Computed values

orthorhombic CuLi2O2 (space group Immm, no. 71) was studied in r²SCAN+U+rVV10, where its cell volume per atom equals 10 Å^3/atom. Measurements on it find a volume of 9.62 Å³/atom (diffraction). monoclinic TiGaO3 (space group C2, no. 5) was studied in r²SCAN+U, where its cell volume per atom equals 10 Å^3/atom.